F2O3Rb6Te2 (#156)
functional: r2SCAN with independent particles and HSE06's gap, where absorption reaches 1 per μm
E(α = 1 μm⁻¹): 3.02 eV

BaNa4O3 (#166)
functional: r2SCAN+rVV10
cell volume per atom: 15.5 Å^3/atom

CaPb3I8 (R-3m)
functional: a symmetry test for polarity (on r2SCAN+rVV10's structure)
ideal switching field: 0.0 MV/cm

C15 CaAl2 (Fd-3m)
functional: DFT-PBEsol
cell volume per atom: 20.9 Å^3/atom
observed: volume = 21.49 Å³/atom (diffraction)

GePRh4 (#123), wavelength: 960, thickness: 10
functional: r2SCAN, for the best-conducting or the mean polarisation
lowest plasmon excitation energy (polarization-averaged or polarized along the best-conducting direction): 21.89 eV

BrOTm (#166)
functional: DFT-HSE06
remark: 4f levels left out
calculated E_gap: 4.96 eV

zirconium silicon sulfide (ZrSiS) (#129)
functional: DFT-r2SCAN
solar absorptance of a flat surface: 54 %
Q_LSP (−ε′/ε″) at 633 nm: 0.00
reflectance at 633 nm: 44 %

AgBLi2 (#164)
functional: anisotropic Eliashberg theory in PBEsol
T_c obtained by solving the anisotropic Eliashberg equations: 13.1 K

germanium monotelluride (GeTe) (#62)
functional: r2SCAN+D4
calculated E_gap: 0.42 eV
observed: GeTe (distorted rock salt, R3m): band gap = 0.6 eV

CaEr4Pb4S11 (#12)
functional: DFT-PBEsol
cell volume per atom: 23.9 Å^3/atom

Cu2In5Li3O10 (#10)
functional: DFT-r2SCAN
crystallographic density D_x: 5.87 g/cc
energy relative to the most stable decomposition products: 39 meV/atom
cohesive energy: 4.32 eV atom⁻¹

AlCuHgTe3 (#20)
functional: DFT-HSE06
cell volume per atom: 30.0 Å^3/atom